With DFT (PBE), we obtain for ordered Mg0.2Zn0.8O (Cm, no. 8) ((100) biaxial strain, ε = +2%) a lattice parameter a of 10.85 Å, a unit-cell parameter b of 3.342 Å, a c-axis length of 8.161 Å, a mass density of 4.831 g cm⁻³, a nearest-neighbor distance averaged over all atoms of 2.008 Å and a shortest O–neighbor distance in the first coordination shell of 1.994 Å. Calculations on rock-salt sodium bromide (Fm-3m, no. 225) (external pressure of 4 GPa) with DFT (PBE) yield a lattice parameter a of 5.754 Å, a mass density of 3.588 g cm⁻³, a nearest-neighbor distance averaged over all atoms of 2.877 Å, a shortest Br–neighbor distance in the first coordination shell of 2.877 Å, a maximum distance from Br to its first-shell neighbors of 2.877 Å and a volumetric strain of -13.64 %. Experiment gives NaBr (Fm-3m) at ambient pressure a = 5.97 Å and a density of 3.16 g/cm³ (initial density of shock-compression sample). With PBE+D3(BJ), we obtain for Ge2CO2 (I-4m2, no. 119) a lattice parameter a of 3.131 Å, a c-axis length of 12.41 Å, a mass density of 5.168 g cm⁻³ and a nearest-neighbor distance averaged over all atoms of 1.846 Å. With DFT (PBEsol), we obtain for RuIr3O8 (R-3, no. 148) a lattice parameter a of 6.877 Å, a c-axis length of 8.419 Å, a mass density of 11.64 g cm⁻³ and a nearest-neighbor distance averaged over all atoms of 1.982 Å. Calculations on HgPNI2 (Amm2) (at 3 GPa) with rev-vdW-DF2 yield a lattice parameter a of 3.830 Å, a unit-cell parameter b of 9.953 Å, a c-axis length of 6.959 Å, a mass density of 6.252 g cm⁻³, a nearest-neighbor distance averaged over all atoms of 2.229 Å and a shortest I–neighbor distance in the first coordination shell of 3.010 Å. Calculations on ordered Mg0.75Zn0.25O (P3m1, no. 156) with DFT-LDA yield a lattice parameter a of 3.213 Å, a c-axis length of 10.30 Å, a mass density of 3.647 g cm⁻³ and a nearest-neighbor distance averaged over all atoms of 1.953 Å. With r2SCAN meta-GGA, we obtain for CsKAgSbCl6 (F-43m, no. 216) a lattice parameter a of 10.63 Å, a mass density of 3.393 g cm⁻³ and a nearest-neighbor distance averaged over all atoms of 2.869 Å. With DFT-LDA, we obtain for indium(III) arsenide (ε_[111] = +0.75%, uniaxial) a lattice parameter a of 6.035 Å, a mass density of 5.734 g cm⁻³, a nearest-neighbor distance averaged over all atoms of 2.612 Å, a shortest In–neighbor distance in the first coordination shell of 2.612 Å, a maximum distance from In to its first-shell neighbors of 2.618 Å and a mean transverse strain ε_trans of -0.186 %. Experiment gives unstrained InAs (F-43m) a density of 5.67 g/cm³. Experiment gives unstrained InAs (zincblende, F-43m) a = 6.058 Å (ambient conditions). Calculations on La4SbBi3 (Pm-3m) with DFT (PBE) yield a lattice parameter a of 6.622 Å, a mass density of 7.458 g cm⁻³ and a nearest-neighbor distance averaged over all atoms of 3.311 Å. Calculations on Fe7Co (P2/m, no. 10) ((100) biaxial strain, ε = -0.8%) with DFT (PBE) yield a lattice parameter a of 2.477 Å, a unit-cell parameter b of 3.980 Å, a c-axis length of 9.252 Å, a mass density of 8.219 g cm⁻³, a nearest-neighbor distance averaged over all atoms of 2.440 Å and a shortest Co–neighbor distance in the first coordination shell of 2.438 Å. With DFT (PBE), we obtain for Pt2PdNiSi4 (Pm, no. 6) ((100) biaxial strain, ε = -1.2%) a lattice parameter a of 5.556 Å, a unit-cell parameter b of 3.501 Å, a c-axis length of 5.900 Å, a mass density of 9.660 g cm⁻³, a nearest-neighbor distance averaged over all atoms of 2.384 Å and a shortest Si–neighbor distance in the first coordination shell of 2.356 Å. With PBE+D3(BJ), we obtain for TlGaSeTe (P3m1, no. 156) ((0001) biaxial strain, ε = -2.4%) a lattice parameter a of 3.996 Å, a c-axis length of 16.86 Å, a mass density of 6.846 g cm⁻³, a nearest-neighbor distance averaged over all atoms of 2.650 Å, a shortest Tl–neighbor distance in the first coordination shell of 2.623 Å and a maximum distance from Tl to its first-shell neighbors of 2.864 Å. Calculations on ZrMnP (Pnma, no. 62) with DFT (PBE) yield a lattice parameter a of 6.438 Å, a unit-cell parameter b of 3.633 Å and a c-axis length of 7.512 Å. Experiment gives ZrMnP (Pnma) a = 6.45, b = 3.64 Å (single crystal, single-crystal X-ray analysis, on the paper's own axes). With DFT (PBEsol), we obtain for ScAl3N4 (Cm) a lattice parameter a of 11.54 Å, a unit-cell parameter b of 3.209 Å, a c-axis length of 5.605 Å, a mass density of 3.329 g cm⁻³, a nearest-neighbor distance averaged over all atoms of 1.912 Å and a lattice parameter β (conventional cell) of 119.0 °. With DFT (PBE), we obtain for ordered In0.5Ga0.5As (R3m, no. 160) a lattice parameter a of 4.224 Å, a c-axis length of 41.48 Å, a mass density of 5.200 g cm⁻³, a nearest-neighbor distance averaged over all atoms of 2.551 Å, a shortest Ga–neighbor distance in the first coordination shell of 2.487 Å and a maximum distance from Ga to its first-shell neighbors of 2.559 Å. Calculations on Cd3MnAs2I2 (P3m1, no. 156) (spin polarisation off) with DFT (PBEsol) yield a lattice parameter a of 4.370 Å, a c-axis length of 14.33 Å, a mass density of 5.574 g cm⁻³ and a nearest-neighbor distance averaged over all atoms of 2.537 Å. Calculations on SrHg (Pm-3m, no. 221) with DFT (PBEsol) yield a lattice parameter a of 3.920 Å, a mass density of 7.943 g cm⁻³ and a nearest-neighbor distance averaged over all atoms of 3.395 Å. When it is measured, a = 3.953 Å (Guinier powder X-ray diffraction). Calculations on D019 Ti3Ga (ε_[11-20] = -0.75%, uniaxial) with r2SCAN meta-GGA yield a lattice parameter a of 5.691 Å, a c-axis length of 4.622 Å, a mass density of 5.497 g cm⁻³, a nearest-neighbor distance averaged over all atoms of 2.773 Å, a shortest Ti–neighbor distance in the first coordination shell of 2.762 Å and a maximum distance from Ti to its first-shell neighbors of 2.927 Å. Experiment gives unstrained Ti3Ga (α2, D0_19, P63/mmc) a = 5.75, c = 4.636 Å. Calculations on ordered Sc0.5Al0.5N (P3m1, no. 156) (external pressure of 4 GPa) with DFT (PBE) yield a lattice parameter a of 3.319 Å, a c-axis length of 5.147 Å, a mass density of 3.380 g cm⁻³, a nearest-neighbor distance averaged over all atoms of 1.938 Å, a shortest Sc–neighbor distance in the first coordination shell of 2.019 Å and a maximum distance from Sc to its first-shell neighbors of 2.149 Å. With DFT (PBEsol), we obtain for Sc5In2N7 (C2/m) (-0.8% biaxial strain in the (010) plane) a lattice parameter a of 13.83 Å, a unit-cell parameter b of 3.221 Å, a c-axis length of 7.726 Å, a mass density of 5.745 g cm⁻³, a nearest-neighbor distance averaged over all atoms of 2.216 Å and a shortest Sc–neighbor distance in the first coordination shell of 2.200 Å. Calculations on hexagonal GST-225 (external pressure of 4.5 GPa) with rev-vdW-DF2 yield a lattice parameter a of 4.168 Å, a c-axis length of 16.50 Å, a mass density of 6.866 g cm⁻³, a nearest-neighbor distance averaged over all atoms of 2.939 Å, a shortest Te–neighbor distance in the first coordination shell of 2.908 Å and a maximum distance from Te to its first-shell neighbors of 3.119 Å. In experiments on Ge2Sb2Te5 (stable trigonal, P-3m1) at ambient pressure, a = 4.2, c = 17.2 Å (electron diffraction). In experiments on Ge2Sb2Te5 (trigonal, P-3m1) at ambient pressure, the density is 6.35 g/cm³ (single crystal, X-ray density). With r2SCAN meta-GGA, we obtain for Ag5CuSn2 (Pm, no. 6) a lattice parameter a of 7.891 Å, a unit-cell parameter b of 4.683 Å, a c-axis length of 7.906 Å, a mass density of 9.636 g cm⁻³, a nearest-neighbor distance averaged over all atoms of 2.869 Å and a lattice parameter β (conventional cell) of 97.54 °. Calculations on tetragonal TaRu with DFT (PBE) yield a lattice parameter a of 3.056 Å, a c-axis length of 3.425 Å, a mass density of 14.64 g cm⁻³ and a nearest-neighbor distance averaged over all atoms of 2.757 Å. When TaRu (P4/mmm) is measured, a = 3.053, c = 3.389 Å (diffraction) and the density is 14.83 g/cm³ (L1_0). With DFT (PBEsol), we obtain for tetratantalum hafnium pentacarbide (C2/m, no. 12) a lattice parameter a of 10.49 Å, a unit-cell parameter b of 3.161 Å, a c-axis length of 7.747 Å, a mass density of 14.30 g cm⁻³, a nearest-neighbor distance averaged over all atoms of 2.221 Å and a lattice parameter β (conventional cell) of 119.5 °.